Calculated properties

According to HSE06, a neutral selenium vacancy (site 1 of 3) in BaSe3 [#7] (32 atoms per supercell) has a computed widest band gap in the vicinity of the Fermi level of 1.591 eV and a computed HOMO-LUMO gap of 1.591 eV. Experiment gives undoped BaSe3 (P-421m) a band gap of 1.6 eV (powder, optical absorption edge).
At the PBE0 level, InAlO3 [R3] shows a computed widest band gap in the vicinity of the Fermi level of 5.062 eV and a computed HOMO-LUMO gap of 5.062 eV.
At the DD-PBE0 level, ZrNbO4F [#17] shows a computed widest band gap in the vicinity of the Fermi level of 5.320 eV and a computed HOMO-LUMO gap of 5.320 eV.
At the PBEsol level, Cs2CdNiF6 [#225] (remark: not the ground state) shows a computed widest band gap in the vicinity of the Fermi level of 1.090 eV and a computed HOMO-LUMO gap of 1.090 eV.